First-principles data

211 MAX phase AlTi2C
functional: revPBE+D3
isotropic shear modulus: 130 GPa
polycrystalline elastic modulus E: 305 GPa
effective isotropic Poisson ratio: 0.172
second-order elastic constant C11: 333 GPa
second-order elastic constant C12: 67.5 GPa
second-order elastic constant C13: 70.4 GPa
experiment: shear modulus 118 GPa (polycrystal, ultrasonic speeds of sound), Young's modulus 277.6 GPa (polycrystal, 298 K, resonant ultrasound spectroscopy), Poisson's ratio 0.19